r²SCAN gives UPtSn (P-62m) a cell volume per atom of 22.6 Å³ per atom. Experiment gives UPtSn (F-43m) a volume of 24.14 Å³/atom (diffraction).